Calculated properties

According to r2SCAN+rVV10, Ti₂CTe₂ (No. 139) (remark: without LO-TO splitting) has an ω_max(Γ) of 537 cm-1.
According to GGA-PBEsol, Y₂PbZrO₆ (No. 155) has a theoretical density of 6.466 g/cm³, a mean NN distance of 2.112 Å, a unit-cell parameter a of 5.918 Å, a lattice parameter c of 14.54 Å and a mean bond length between the Y site and its 6 nearest neighbours of 2.244 Å.
At the PET-OMat-S (machine-learned potential) level, Ni₃Sn₂Bi₂ (No. 12) (under biaxial strain of -1% in the (010) plane) shows a cell volume per atom of 19.5 Å³ per atom.
At the DFT-LDA level, an ultrathin sheet of sodium tetrachlorobismuthate (biaxially strained in plane by +4%) shows an ionization potential (IP) of 7.65 eV.
According to GGA-PBE, KLaTi₂O₆ (No. 123) has a unit-cell parameter a of 3.933 Å, a lattice parameter c of 7.886 Å, a theoretical density of 5.032 g/cm³, a mean NN distance of 2.115 Å, a shortest center-to-vertex distance in the La coordination polyhedron of 2.669 Å and a maximum distance from La to its first-shell neighbors of 2.781 Å.
According to GGA-PBEsol, NiAs-type NbS (P63/mmc) (+1% biaxial strain in the (0001) plane) has a DOS within ~0.2 eV of E_F of 0.653 states/eV per atom, a ⟨v_F⟩ of 5.210 10⁵ m/s, an E_strained − E_unstrained of 2.573 meV per atom and an average in-plane stress (tensile positive) of 2.857 GPa.
At the RPBE level, ordered In₀.₅Sc₀.₅N (No. 156) (at p = 9 GPa) shows a cell volume per atom of 13.9 Å³ per atom.
According to GGA-PBEsol, an ultrathin sheet of HfVTe₄ has an E_vac − E_F of 4.83 eV.
According to GGA-PBE, BeCo2O3 (Imm2) (-3% biaxial strain in the (001) plane) has a cell volume per atom of 9.5 Å³ per atom.
According to PET-MAD-S 1.6 (machine-learned potential), ScAl₃O₆ (No. 164) (under biaxial strain of -2% in the (0001) plane) has an E_strained − E_unstrained of 11.89 meV per atom and an average in-plane stress (tensile positive) of -10.24 GPa.
According to HSE06@PBE, an ultrathin sheet of ZrSn₂S₆ (biaxially strained in plane by +0.5%) has a theoretical lowest direct bandgap of 2.295 eV.
Measurements on Ru (P63/mmc) find a volume of 13.57 Å³/atom (diffraction). At the GGA-PBEsol level, fcc ruthenium metal shows a cell volume per atom of 13.4 Å³ per atom.
At the GGA-PBE level, LiTl₂InF₆ (No. 225) (ε_[001] = +2%, uniaxial) shows an ε_s of 30.9.
According to WC, Ta2NbN3 (P-6) has a DOS within ~0.2 eV of E_F of 0.113 states/eV per atom.
According to rSCAN, LiY₂Si₂ (No. 127) has a cell volume per atom of 21.4 Å³ per atom.
At the rigid-ion Morse (force field) level, BaCaSn2O6 (Fm-3m) shows a cell volume per atom of 13.5 Å³ per atom.
At the rev-vdW-DF2 level, PbGeP2 (R3m) (at 6 GPa) shows a cell volume per atom of 23.3 Å³ per atom.
At the DFT-LDA level, Li₂BiNbSe₆ (No. 83) shows a DOS within ~0.2 eV of E_F of 0.360 states/eV per atom.
According to SevenNet-l3i5 (machine-learned potential), Ta2NbVO10 (Pm) (-0.75% uniaxial strain along [001]) has an E_strained − E_unstrained of 0.467 meV per atom and an applied uniaxial stress (σ > 0 for tension) of -1.434 GPa.
At the DFT-LDA level, manganese metal (No. 225) (at p = 8 GPa) (remark: doubtful) shows a DOS within ~0.2 eV of E_F of 1.475 states/eV per atom and a ⟨v_F⟩ of 4.073 10⁵ m/s.
In the lab, Ba2NiMoO6 (Fm-3m) shows a volume of 13.03 Å³/atom (diffraction). According to PBE+U, double perovskite Ba₂NiMoO₆ (No. 225) has a cell volume per atom of 13.4 Å³ per atom.
When Ga (Cmce) is measured, a = 4.511, b = 7.645, c = 4.517 Å (diffraction, on the paper's own axes) and the density is 5.903 g/cm³ (orthorhombic, 298 K). At the GGA-PBEsol level, Ga (Cmce) shows a unit-cell parameter a of 4.525 Å, a lattice parameter c of 4.446 Å, a theoretical density of 6.078 g/cm³ and a mean NN distance of 2.477 Å.
At the DFT-LDA level, W₆NiZn (No. 200) shows a DOS within ~0.2 eV of E_F of 0.738 states/eV per atom.
According to PBE+U, CsRb₃Fe₂O₅ (No. 15) has a net spin moment of 0.00 Bohr magnetons per atom.
At the GGA-PBEsol level, CoPtNi (No. 44) (ε_[100] = -0.75%, uniaxial) shows a net spin moment of 0.94 Bohr magnetons per atom.
According to PBE+D3(BJ), Bi₂InSbTe₆ (No. 160) has a unit-cell parameter a of 4.327 Å, a lattice parameter c of 59.51 Å, a theoretical density of 7.334 g/cm³, a mean NN distance of 3.041 Å, a shortest center-to-vertex distance in the Te coordination polyhedron of 2.915 Å and a maximum distance from Te to its first-shell neighbors of 3.242 Å.
As measured, CaF2 (Fm-3m) has a volume of 13.59 Å³/atom (diffraction). According to r²SCAN, α-calcium fluoride has a cell volume per atom of 13.4 Å³ per atom.
According to vdW-DF-cx, L12 NbIr₃ has a C44 of 274.5 GPa, an isotropic Poisson ratio (VRH) of 0.239, a polycrystalline longitudinal sound velocity of 5.859 km s⁻¹, a polycrystalline transverse sound velocity of 3.432 km s⁻¹ and a Θ_D (elastic) of 462.2 K.
According to GGA-PBE, ordered Mg₀.₅Zn₀.₅O (No. 166) has a unit-cell parameter a of 3.037 Å, a lattice parameter c of 29.73 Å, a theoretical density of 5.105 g/cm³, a mean NN distance of 2.137 Å, a shortest center-to-vertex distance in the Zn coordination polyhedron of 2.161 Å and a maximum distance from Zn to its first-shell neighbors of 2.171 Å.
According to GGA-PBEsol, MnAu₂ (No. 139) (under biaxial strain of +1.5% in the (001) plane) has a cell volume per atom of 16.4 Å³ per atom.
At the MACE-MPA-0 (machine-learned potential) level, Ru₃Rh (No. 187) shows a lowest q = 0 optical phonon frequency ν_opt (minus sign if imaginary) of 126.8 cm-1.
At the GGA-PBEsol level, Li₂TaNbO₆ (No. 5) shows a lowest q = 0 optical phonon frequency ν_opt (minus sign if imaginary) of 67.94 cm-1.